Calculated properties

According to PET-OMAD-S (machine-learned potential), SiGe₇ (P3m1) (remark: without LO-TO splitting) has a highest optical phonon frequency at Γ of 379 1/cm.

According to DFT-PBEsol, Co₉NbTaTi (P4mm) has an electronic density of states near the Fermi level (within about 0.4 eV) of 1.149 states/eV per atom.

According to PW91, NiCoSi (F4̄3m) has a magnetic moment of 0.36 μ_B/atom.

At the GW (G0W0 from PBEsol) level, GeSiO₄ (Cmmm) (under biaxial strain of +1% in the (100) plane) shows a theoretical band gap E_g of 4.74 eV.

At the r2SCANh level, TiSiO4 (P2) (+2.4% biaxial strain in the (001) plane) shows a theoretical band gap E_g of 5.03 eV.

According to DFT-PBEsol, cementite-type Pd₃P has a volume per atom of 14.3 Å3/atom. Measurements on Pd3P (Pnma) find a volume of 14.35 Å³/atom (diffraction).

At the DFT-r2SCAN level, a free-standing 2D crystal of NbLuS₆ (uniaxially strained in-plane by -1.5%, normal to a shortest lattice vector) shows a WF of 6.12 eV.

According to PBE+D3(BJ), BiSnF (P3m1) has an electronic density of states near the Fermi level (within about 0.2 eV) of 0.535 states/eV per atom.

At the DFT-PBEsol level, Pb₂GeSe₃ (P3̄m1) (under biaxial strain of +0.5% in the (101̄0) plane) shows a strain energy per atom of 0.350 meV atom⁻¹ and an average in-plane normal stress (+ tensile, − compressive) of 0.482 GPa.

According to DFT-PBE, NbRb₃O₈ (I4̄2m) has a volume per atom of 17.8 Å3/atom.

According to r2SCAN+rVV10, a free-standing 2D crystal of W₂Se₃Te (in-plane ε_xx = ε_yy = +1%) (remark: doubtful) has a CBM depth below vacuum of 4.05 eV.

At the r2SCAN+rVV10 level, IrRu (P3m1) shows an electronic density of states near the Fermi level (within about 0.2 eV) of 0.831 states/eV per atom.

At the DFT (LDA) level, a sheet of Ga2S3 shows a softest optical mode frequency at q = 0 (negative if unstable) of -174.0 1/cm.

At the DFT (LDA) level, hexagonal cadmium(II) selenide shows a harmonic mean of the directional hole effective masses of 0.141 m_e, a modulus of rigidity (Hill average) of 16.20 GPa, a VRH Young's modulus of 44.48 GPa, an elastic stiffness c11 of 81.06 GPa and an elastic stiffness c12 of 50.18 GPa. Experiment gives CdSe (P63mc) a hole mass of 0.6 m_e (density-of-states), a shear modulus of 15.3 GPa, a Young's modulus of 50 GPa, a C11 of 74 GPa (hexagonal, class 6mm) and a C12 of 46.1 GPa (wurtzite).

According to MACE-MPA-0 (machine-learned potential), ZnSnO₂ (R3m) (remark: without LO-TO splitting) has a highest optical phonon frequency at Γ of 471 1/cm.

At the PBE+D3(BJ) level, Pt₃TiSSe₇ (Pm) (+2.4% uniaxial deformation along [010], cell otherwise fixed) (remark: doubtful: it relaxed to a cell whose proportions differ from the given one's by over 8%) shows an electronic density of states near the Fermi level (within about 0.4 eV) of 0.271 states/eV per atom, a strain energy per atom of 5.259 meV atom⁻¹ and a σ_uniaxial (tensile > 0) of 3.544 GPa.

According to DFT (LDA), PbFe₂SrO₆ (P4/mmm) (at a pressure of 8 GPa) has a DOS spin polarization near E_F of -8.40 % and a maximum atom-resolved spin moment of 2.278 μB.

According to PET-OMat-S (machine-learned potential), NbTa₃N₄ (C2/c) has a formation enthalpy of -1.10 eV per atom.

According to DFT-PBE, GaInO₃ (Cm) has an effective mass of electrons of 0.18 m_e.

According to rigid-ion Morse (force field), α-cristobalite SiO2 (P41212) has a volume per atom of 13.3 Å3/atom. Measurements on SiO2 (P41212) find a volume of 14.27 Å³/atom (diffraction).

According to DFT-r2SCAN, MnLi₈O₆ (R3̄) has a magnetic moment of 0.20 μ_B/atom.

According to RPBE, ZnO (P42/mnm) (-1% uniaxial strain along [001]) has a strain energy per atom of 0.729 meV atom⁻¹ and a σ_uniaxial (tensile > 0) of -1.653 GPa.

According to GLLB-SC, ZnMgO₂ (P3m1) has an effective mass of electrons of 0.33 m_e.

At the DFT-PBE level, L10 ZnPd (+1% strain applied along the [100] axis) shows a volume per atom of 14.5 Å3/atom. In the lab, unstrained ZnPd (P4/mmm) shows a volume of 14.06 Å³/atom (diffraction).